{"formula": "tetragonal Ag-Cu compound Ag9Cu", "sg": "P4/m, no. 83", "case": "+1.5% (100) biaxial strain", "xc": "AM05", "mean density of states in a window of roughly ±0.2 eV centred on EF [states/eV per atom]": 0.265}
{"formula": "cubic Mg-Mn-Ir-Pt compound MgMnIrPt", "sg": "F-43m, no. 216", "xc": "HSEsol", "remark": "not the ground state", "minimum optical phonon frequency ω_min at the Γ point (imaginary modes negative) [cm^-1]": 138.7}
{"formula": "tetragonal CaSi4O4", "sg": "I41/amd, no. 141", "xc": "BEEF-vdW", "formation energy per atom [eV per atom]": -1.28}
{"formula": "CBr3F3Ge", "sg": "C2/m", "xc": "SevenNet-l3i5+D3(BJ) (machine-learned potential)", "remark": "without LO-TO splitting", "maximum zone-center phonon frequency (no LO-TO splitting) [cm^-1]": 1083}
{"formula": "cubic Ir-Ag compound IrAg7", "sg": "Fm-3m, no. 225", "case": "pressurized to 3 GPa", "xc": "HLE17", "mean density of states in a window of roughly ±0.2 eV centred on EF [states/eV per atom]": 0.292}
{"formula": "Ca2SnO4", "sg": "Pbam", "case": "+3% biaxial strain in the (001) plane", "lab value": "Ca2SnO4 (orthorhombic Pb2PtO4-type, Pbam): a = 5.75, b = 9.699, c = 3.266 Å (powder XRD, on the paper's own axes)", "xc": "HSE06 hybrid DFT", "unit-cell edge length a [Å]": 5.919, "lattice constant b [Å]": 10.05, "lattice constant c [Å]": 3.219, "mass density [g cm⁻³]": 4.560, "mean nearest-neighbor separation [Å]": 2.174, "shortest Ca nearest-neighbour distance [Å]": 2.382}
{"formula": "trigonal Au-In-Sn-Bi compound AuIn2SnBi", "sg": "P3m1, no. 156", "case": "+3% (0001) biaxial strain, out-of-plane dimension fixed", "xc": "r2SCAN meta-GGA", "computed energy band gap [eV]": 0.00}
{"formula": "PbHg2SeTe2", "sg": "P3m1", "case": "at 2 GPa", "xc": "rSCAN", "computed energy band gap [eV]": 0.00}
{"formula": "triclinic C4Cl4S3", "sg": "P-1, no. 2", "case": "-0.75% (001) biaxial strain", "xc": "HSE06+D3", "computed energy band gap [eV]": 3.22}
{"formula": "BeSnPSb", "sg": "Cc", "xc": "HISS", "computed energy band gap [eV]": 0.92}
{"formula": "rhombohedral Cd2Zn2S3Se", "sg": "R3m, no. 160", "xc": "r2SCAN meta-GGA", "volume per atom [Å^3/atom]": 23.2}
{"formula": "Rb2NaCoH6", "sg": "P-3m1", "xc": "PET-MAD-S 1.6 (machine-learned potential)", "volume per atom [Å^3/atom]": 16.0}
{"formula": "rhombohedral lead chromium fluoride PbCrF6", "sg": "R-3, no. 148", "xc": "PET-OMat-S (machine-learned potential)", "volume per atom [Å^3/atom]": 17.7}
{"formula": "TiCoNiAl", "sg": "P4222", "xc": "HISS", "remark": "doubtful: it includes the strain energy of another functional's geometry", "ΔE relative to the F-43m configuration [meV atom⁻¹]": 457.4}
{"formula": "orthorhombic Nb-V-Fe compound Nb3V3Fe2", "sg": "Fmmm, no. 69", "case": "ordered, space group Fmmm, 75% unlike pairs", "xc": "PET-OMat-S (machine-learned potential)", "formation energy per atom [eV per atom]": 0.04}
{"formula": "cubic strontium vanadium fluoride SrVF6", "sg": "Fm-3m, no. 225", "xc": "DFT (PBEsol)", "remark": "without LO-TO splitting", "maximum zone-center phonon frequency (no LO-TO splitting) [cm^-1]": 636}